DFT results

With r2SCAN+U, we obtain for CsBa2Co2F11 (I-4m2) a 2p-projected electron count per F site in the occupied bands of 5.7 and a VBM-referenced center of mass of the occupied F 2p partial DOS of -1.94 eV.

Calculations on cubic Cs2LiSbBr6 (Fm-3m, no. 225) with r2SCAN+rVV10 yield a heat of formation of -1.49 eV atom⁻¹.

With HSE06 hybrid DFT, we obtain for CuCoS2 (P21/m) a calculated minimum vertical gap between the valence and conduction bands of 1.97 eV and a calculated band gap with SOC of 1.26 eV.

Calculations on monoclinic Ba2PdRhO6 (C2/m, no. 12) with r2SCAN meta-GGA yield a mean atomic volume of 13.8 Å³/atom.

With r2SCAN meta-GGA, we obtain for tetragonal BaPd4Ag2 (I4/mmm, no. 139) a color coordinate L* of 72, a CIELAB a* (+ red, − green) of 4, a CIE 1976 b* coordinate of 0.00 and a colour coordinate C* (CIELAB) of 4.

With r2SCAN+rVV10, we obtain for rhombohedral Rb4Ce3CrS8 (R-3m, no. 166) a μ_Ce of 0.92 Bohr magnetons and a μ_Cr of 3.16 Bohr magnetons.

Calculations on AlB2-type CrB2 (P6/mmm) with r2SCAN meta-GGA yield a largest local spin moment inside an integration sphere of 1.91 Bohr magnetons. Experimentally, it has an ordered moment of 0.5 μB (for Cr, in a cycloidal order, by neutron scattering, on a very thin sample).

Calculations on MgPd5Si2 (Immm) with r2SCAN meta-GGA yield a bare conduction-electron plasma energy E_p of 4.31 eV, an unscreened plasma energy (minimum over polarisation directions) of 3.65 eV, a lowest volume plasmon energy E_p of 16.14 eV, a plasmonic quality factor −ε_1/ε_2 at 633 nm of 0.24, a total solar absorptance of an opaque surface of 38 % and a visible light transmittance of a 10 nm film of 25 %.

With r2SCAN meta-GGA, we obtain for rhombohedral AgHf4N3 (R-3m, no. 166) an ε′(633 nm) of -10 and an imaginary permittivity ε″ at 633 nm of 19.

With r2SCAN meta-GGA, we obtain for orthorhombic Bi24O33(AsO4)2 (P222, no. 16) a mean atomic volume of 16.3 Å³/atom.

With r2SCAN+rVV10, we obtain for CH8GaN (C2/c) a formation energy relative to the convex hull of 110 meV/atom, an E_coh per atom of 3.25 eV atom⁻¹ and a volumetric mass density of 1.67 g/cm³.

With r2SCAN meta-GGA, we obtain for monoclinic CaNb2O6 (C2/m, no. 12) a pressure coefficient of the band gap dE_g/dP of 0.7 meV/GPa, a calculated ∂E_g/∂(ln V) of -0.07 eV, a calculated rate of change of the minimum vertical gap with the natural logarithm of volume of 0.00 eV and an inverse volume compressibility of 98.8 GPa.

Calculations on monoclinic CaVP2O7 (P21/c, no. 14) with r2SCAN+U yield a mean Bader basin volume V_Bader of Ca of 12.1 Å3, a mean Bader basin volume V_Bader of V of 10.8 Å3, a mean Bader basin volume V_Bader of P of 2.8 Å3 and a mean Bader basin volume V_Bader of O of 14.7 Å3.

With r2SCAN meta-GGA, we obtain for monoclinic Ag3ZnF6 (P21/c, no. 14) a stiffness matrix element C44 of 18.6 GPa, a stiffness matrix element C55 of 11.8 GPa, a stiffness matrix element C66 of 24.0 GPa, a stiffness matrix element C15 of 10.4 GPa, a stiffness matrix element C25 of 7.2 GPa and a stiffness matrix element C35 of -1.5 GPa.

Calculations on Gd3Pt (Pnma) with r2SCAN meta-GGA yield a ρλ product along the least favorable axis of 43.7 ×10⁻¹⁶ Ω m² and a current spin polarisation P of -16 %.

With r2SCAN meta-GGA, we obtain for orthorhombic Ba3Ni2Zn (Pnma, no. 62) a mean atomic volume of 30.9 Å³/atom.